Computed values

Crystal  Symmetry  Case  Method  Average volume per atom [Å3/atom]  expt.
LaRh4Be4  P42/n  -  r2SCAN  14.1  -
tetragonal Sn<sub>2</sub>GaBa  P4/nmm, tetragonal  -  r2SCAN  31.5  -
tetragonal ZnCa<sub>4</sub>N<sub>6</sub>  I4/mmm, tetragonal  no spin  r2SCAN  14.2  -
monoclinic InY<sub>2</sub>KS<sub>4</sub>  C2/m, monoclinic  -  HSEsol  25.0  -
Ni3PtSi2  P-62m  no spin  r2SCAN  11.7  -
tetragonal caesium azide  -  -  r2SCAN  21.8  -
hexagonal TlSc<sub>2</sub>  P6<sub>3</sub>/mmc, hexagonal  -  PBE  23.4  -
orthorhombic VCdO<sub>3</sub>  Pnma, orthorhombic  -  r²SCAN+rVV10  13.2  volume = 13.39 Å³/atom (diffraction)